intermetallic TiHg (P4/mmm), spin-unpolarized | DFT-r2SCAN | cell volume per atom: 18 Å³ per atom; vs experiment: TiHg (P4/mmm): volume = 18.29 Å³/atom (diffraction)
Br2 N1 V1 (C2/m) | HSE06+D3 | cell volume per atom: 22 Å³ per atom
GdI2 (P63/mmc) | r2SCAN+rVV10 | cell volume per atom: 36 Å³ per atom
rubidium palladium iodide (Rb₂PdI₅) (Cmmm) | r2SCAN+rVV10 | cell volume per atom: 42 Å³ per atom
wulfenite (PbMoO4) (I41/a) | DFT-HSE06 | computed E_g: 3.6 eV
OsTa4VO3 (Amm2) | DFT-PBE | cell volume per atom: 14 Å³ per atom
ordered Rb₀.₅Na₀.₅FeO₂ (P2₁) | DFT-PBE | cell volume per atom: 16 Å³ per atom
calcium iron fluoride (CaFe₂F₆) (C2/m) | r2SCAN+U | heat of formation: -3.1 eV/atom
uranium titanium oxide (UTiO₅) (Pma2) | r2SCAN+rVV10 | V_avg (vs. Li, lower cutoff 0.05 V): 0.74 V | specific capacity Q for Li at potentials ≥ 0.05 V: 708 mAh/g | volume change on Li uptake down to 0.05 V: 62 %
As1 Cl2 F6 Sb1 (Pmmn) | r2SCAN+D4 | min ω_opt(Γ): 21 cm⁻¹ | highest Γ-point phonon frequency including LO–TO splitting: 689 cm⁻¹
PdAu2In3 (Cmcm) | DFT-r2SCAN | cell volume per atom: 20 Å³ per atom
H2 Mn1 Na2 O1 (P2₁/c) | DFT-HSE06 | computed E_g: 3.2 eV